Calculated properties

WC gives Co₃Rh₃Pt₂ (Pmm2) a net magnetic moment μ of 1.01 μ_B/atom.

HSE predicts that inverse Heusler Mn₂CoAl (F4̄3m) (sheared by +1.8% between the [110] and [001] axes) (remark: doubtful) has a net magnetic moment μ of 0.50 μ_B/atom. Experiment gives Mn2CoAl (F-43m) a net moment of 0.482 μB/atom (on a polycrystal).

r²SCAN predicts that UPtSb (P6₃/mmc) has a net magnetic moment μ of 0.96 μ_B/atom.

GGA-PBEsol predicts that Co₃PdNi₄ (C2/m) (P = 10 GPa) has a net magnetic moment μ of 0.98 μ_B/atom.

r²SCAN gives CaV₃O₆ (R3m) a net magnetic moment μ of 0.50 μ_B/atom.

r²SCAN predicts that Mn₂AlB₂ MAB phase ((100) plane strained biaxially by +2.4%, remaining dimensions unchanged) has a net magnetic moment μ of 0.20 μ_B/atom.

r²SCAN gives Ba2SrFe3O9 (P-3m1) a net magnetic moment μ of 0.80 μ_B/atom.

GGA-PBEsol predicts that MnFe2Pt2Ni5 (P4/mmm) (+1% uniaxial strain along [100]) has a net magnetic moment μ of 1.18 μ_B/atom.

mBEEF predicts that Rb₂CuCrCl₆ (P3̄m1) (++− spin pattern) has a net magnetic moment μ of 0.10 μ_B/atom.

MVS predicts that MnS2 (P-3m1) has a net magnetic moment μ of 1.00 μ_B/atom.

MVS gives Cr₅Ge₃C (P6₃/mcm) (-3.6% strain applied along the [0001] axis) a net magnetic moment μ of 0.84 μ_B/atom.

GGA-PBEsol predicts that Rh₂CoPtAl₄ (R3̄m) ((0001) plane strained biaxially by +2%, remaining dimensions unchanged) has a net magnetic moment μ of 0.13 μ_B/atom.

GGA-PBEsol gives CoNi₄Ag₃ (P4mm) a net magnetic moment μ of 0.47 μ_B/atom.

rev-vdW-DF2+SOC gives SnReS₂Se₂ (P3̄m1) a net magnetic moment μ of 0.10 μ_B/atom.

DFT-LDA gives KOsBr₆ (R3̄m) (P = 1 GPa) a net magnetic moment μ of 0.28 μ_B/atom.

r²SCAN predicts that FeRuO₄ (Imm2) (remark: doubtful: the cell isn't fully relaxed) has a net magnetic moment μ of 0.03 μ_B/atom.